Within PBEsol, rutile SnO2 (+1.2% equibiaxial strain in (001)) is found to have a cell length a of 4.830 Å, a c of 3.191 Å, a ρ_calc of 6.724 g cm⁻³, a mean NN distance of 2.073 Å, a shortest O–neighbor distance in the first coordination shell of 2.073 Å and a distance from O to its farthest first-shell neighbor of 2.092 Å. As measured, unstrained SnO2 (cassiterite, P42/mnm) has a = 4.73, c = 3.18 Å. As measured, unstrained SnO2 (tetragonal, P42/mnm) has a density of 6950 kg/m³ (293 K).

Within PBE, B20 NiSi in P213 is found to have a cell length a of 4.520 Å, a ρ_calc of 6.244 g cm⁻³, a mean NN distance of 2.367 Å, a shortest Si–neighbor distance in the first coordination shell of 2.367 Å and a distance from Si to its farthest first-shell neighbor of 2.450 Å. Measurements on NiSi (Pnma) find a density of 5.93 g/cm³.

FeCoB2 in Pmn21 (+3% equibiaxial strain in (001)) was studied in PBEsol, where its cell length a equals 3.077 Å, its b-axis lattice constant equals 5.399 Å, its c equals 3.843 Å, its ρ_calc equals 7.095 g cm⁻³, its mean NN distance equals 1.957 Å and its shortest B–neighbor distance in the first coordination shell equals 1.837 Å.

Within PBE, CsKPdBr4 in Pmmm is found to have a cell length a of 4.663 Å, a b-axis lattice constant of 7.509 Å, a c of 8.082 Å, a ρ_calc of 3.509 g cm⁻³ and a mean NN distance of 2.802 Å.

Na4SiO4 in P-1 was studied in PBE, where its cell length a equals 5.646 Å, its b-axis lattice constant equals 5.656 Å, its c equals 8.550 Å, its ρ_calc equals 2.552 g cm⁻³, its mean NN distance equals 1.966 Å and its shortest Na–neighbor distance in the first coordination shell equals 2.296 Å. Measurements on it find a = 5.576 Å (on the paper's own axes) and a density of 2.5 g/cm³.

Hf6Ni7Ga8Al8 in Fm-3m was studied in PBE, where its cell length a equals 12.05 Å.

Within PBEsol, an ultrathin sheet of HfSn2S5Se is found to have a cell length a of 3.650 Å, a b-axis lattice constant of 19.04 Å, a mean NN distance of 2.553 Å, a thickness t measured between outermost atomic centres of 3.090 Å, a shortest Sn–neighbor distance in the first coordination shell of 2.548 Å and a distance from Sn to its farthest first-shell neighbor of 2.662 Å.

Within PBEsol, ordered TiNiGe0.25Si0.75 in Pm (at 4 gigapascals) is found to have a cell length a of 6.072 Å, a b-axis lattice constant of 3.619 Å, a c of 6.944 Å, a ρ_calc of 6.346 g cm⁻³, a mean NN distance of 2.370 Å and a shortest Ge–neighbor distance in the first coordination shell of 2.326 Å.

Within PBE, V4N in Pm-3m is found to have a cell length a of 3.937 Å, a ρ_calc of 5.925 g cm⁻³ and a mean NN distance of 2.132 Å.

Within PBE, an ultrathin sheet of Pb3GeSSe2Te (uniaxially strained by +0.75% along a shortest lattice vector) is found to have a cell length a of 4.367 Å, a b-axis lattice constant of 8.660 Å, a mean NN distance of 2.756 Å, a thickness t measured between outermost atomic centres of 3.144 Å, a shortest Pb–neighbor distance in the first coordination shell of 2.794 Å and a distance from Pb to its farthest first-shell neighbor of 3.226 Å.

Within PBE, ScCu4In3O8 in C2/m (+0.8% equibiaxial strain in (001)) is found to have a cell length a of 11.92 Å, a b-axis lattice constant of 3.344 Å, a c of 11.46 Å, a ρ_calc of 5.705 g cm⁻³, a mean NN distance of 1.949 Å and a shortest Sc–neighbor distance in the first coordination shell of 2.143 Å.

MgO was studied in PBEsol, where its cell length a equals 4.210 Å, its ρ_calc equals 3.588 g cm⁻³ and its mean NN distance equals 2.105 Å. As measured, it has a = 4.21 Å (powder, X-ray diffraction) and a density of 3583 kg/m³ (periclase).

Within PBE, KTlI2 in P4/mmm is found to have a cell length a of 4.319 Å, a c of 8.608 Å, a ρ_calc of 5.143 g cm⁻³ and a mean NN distance of 3.734 Å.

ZrC in P63/mmc (at 5 gigapascals) was studied in r2SCAN, where its cell length a equals 3.343 Å, its c equals 5.276 Å, its ρ_calc equals 6.714 g cm⁻³, its mean NN distance equals 2.338 Å, its shortest Zr–neighbor distance in the first coordination shell equals 2.338 Å and its distance from Zr to its farthest first-shell neighbor equals 2.338 Å. When ZrC (Fm-3m) at ambient pressure is measured, the density is 6730 kg/m³.

Sr2Fe2O5 in Ima2 (no spin) was studied in PBEsol, where its cell length a equals 14.77 Å, its b-axis lattice constant equals 5.519 Å, its c equals 5.403 Å, its ρ_calc equals 5.535 g cm⁻³ and its mean NN distance equals 1.992 Å. Measurements on Sr2Fe2O5 (Ima2) find a = 15.598, b = 5.661, c = 5.531 Å (diffraction, on the paper's own axes).

ordered Hg0.5Zn0.5Te in P-4m2 (-0.75% uniaxial strain parallel to [110]) was studied in PBEsol, where its cell length a equals 4.431 Å, its c equals 6.327 Å, its ρ_calc equals 6.968 g cm⁻³, its mean NN distance equals 2.685 Å, its shortest Zn–neighbor distance in the first coordination shell equals 2.646 Å and its distance from Zn to its farthest first-shell neighbor equals 2.646 Å.

W2Mo2SeTe7 in Pm was studied in rev-vdW-DF2, where its cell length a equals 6.296 Å, its b-axis lattice constant equals 3.461 Å, its c equals 14.03 Å, its ρ_calc equals 8.343 g cm⁻³, its mean NN distance equals 2.707 Å and its interaxial angle β in the conventional cell equals 94.45 deg.

Cs2Pb2Br3Cl3 in R-3m (+2% biaxial strain in the (0001) plane) was studied in PBEsol, where its cell length a equals 8.278 Å, its c equals 19.33 Å, its ρ_calc equals 4.457 g cm⁻³, its mean NN distance equals 3.096 Å, its shortest Pb–neighbor distance in the first coordination shell equals 2.820 Å and its distance from Pb to its farthest first-shell neighbor equals 2.946 Å.

Within PBEsol, LiNbS2 in P-6m2 (-0.5% equibiaxial strain in (0001)) is found to have a cell length a of 3.270 Å, a c of 26.76 Å, a ρ_calc of 4.394 g cm⁻³, a mean NN distance of 2.461 Å, a shortest Nb–neighbor distance in the first coordination shell of 2.463 Å and a distance from Nb to its farthest first-shell neighbor of 2.528 Å.

WO3 in P4/nmm (-0.75% biaxial strain in the (001) plane) was studied in PBEsol, where its cell length a equals 5.297 Å, its c equals 3.941 Å, its ρ_calc equals 6.962 g cm⁻³, its mean NN distance equals 1.828 Å, its shortest O–neighbor distance in the first coordination shell equals 1.765 Å and its distance from O to its farthest first-shell neighbor equals 1.891 Å. In experiments on unstrained WO3 (P21/c), the density is 7.16 g/cm³. In experiments on unstrained WO3 (α (tetragonal), P4/nmm), a = 5.25, c = 3.915 Å (phase stable 720 to 900 C).

ordered WS0.5Se1.5 in Pmn21 (-0.75% equibiaxial strain in (001)) was studied in PBE+D3(BJ), where its cell length a equals 3.224 Å, its b-axis lattice constant equals 5.580 Å, its c equals 12.70 Å, its ρ_calc equals 9.257 g cm⁻³, its mean NN distance equals 2.467 Å and its shortest W–neighbor distance in the first coordination shell equals 2.402 Å.

Within PBE, Ru3Ni2 in P-3m1 is found to have a cell length a of 3.991 Å, a c of 5.007 Å, a ρ_calc of 10.11 g cm⁻³ and a mean NN distance of 2.409 Å.

Zr4ZnGeC2 in P-6m2 was studied in PBE, where its cell length a equals 3.325 Å, its c equals 14.07 Å, its ρ_calc equals 6.495 g cm⁻³ and its mean NN distance equals 2.464 Å.

Within r2SCAN, YInAlN3 in Imm2 (at 8 gigapascals) is found to have a cell length a of 3.153 Å, a b-axis lattice constant of 4.618 Å, a c of 9.492 Å, a ρ_calc of 6.554 g cm⁻³, a mean NN distance of 2.154 Å and a shortest N–neighbor distance in the first coordination shell of 2.083 Å.